## 9R Li [No. 166]
MEAM (force field) results
cell volume per atom: 21.3 Å^3/atom
experiment: volume 21.06 Å³/atom (20 K, diffraction)

## AlB2-type TiB2 [No. 191]
PBE results
cell volume per atom: 8.6 Å^3/atom
experiment: volume 8.59 Å³/atom (diffraction)

## Janus SnSSe [P3m1], +2% biaxial strain in the (0001) plane
PBE+D3(BJ) results
cell volume per atom: 24.4 Å^3/atom

## NbMo2 [I4/mmm]
PET-MAD-S 1.6 (machine-learned potential) results
cell volume per atom: 16.5 Å^3/atom